First-principles data

AM05 predicts that CaTi2O4-type MgCr₂O₄ has a lattice constant a of 2.785 Å, a lattice constant b of 9.510 Å and a c-axis lattice parameter of 9.668 Å. In the lab, MgCr2O4 (Cmcm) shows a = 2.851, b = 9.489, c = 9.679 Å (powder, X-ray diffraction, on the paper's own axes).
revPBE+D3 predicts that monoclinic TaNi₃ (P2₁/m) has a lattice constant a of 4.482 Å, a lattice constant b of 5.053 Å, a c-axis lattice parameter of 8.524 Å and a β angle of 100.86 °. Measurements on it find a = 4.532, b = 5.125, c = 8.632 Å (quoted cell, on the paper's own axes).
r2SCAN+D3 gives cubic NaClO₃ a lattice constant a of 6.488 Å. When it is measured, a = 6.576 Å (single crystal, 298.2 K, X-ray diffraction).
DFT-PBE gives 2-MnP4 (P-1) a lattice constant a of 5.112 Å, a lattice constant b of 5.837 Å, a c-axis lattice parameter of 5.870 Å, an α of 107.33 °, a β angle of 115.83 ° and a lattice angle γ of 93.75 °. Measurements on it find a = 5.861, b = 5.104, c = 5.836 Å (diffraction, on the paper's own axes).
B3LYP predicts that clathrate-I Ba₄Cu₃Ge₂₀ has a lattice constant a of 10.922 Å. When it is measured, a = 10.676 Å (diffraction).
r2SCAN+rVV10 gives cubic RbMnF₃ a lattice constant a of 4.212 Å. In the lab, it shows a = 4.25 Å.
optB86b-vdW gives orthorhombic K₃SbS₄ a lattice constant a of 10.597 Å, a lattice constant b of 11.199 Å and a c-axis lattice parameter of 7.645 Å. In the lab, it shows a = 10.731, b = 11.279, c = 7.709 Å (powder, 295 K, synchrotron X-ray diffraction, on the paper's own axes).
AM05 gives cubic Be₃Mn₄Si₃O₁₂S (P4̄3n) a lattice constant a of 8.244 Å. In the lab, it shows a = 8.294 Å (helvine).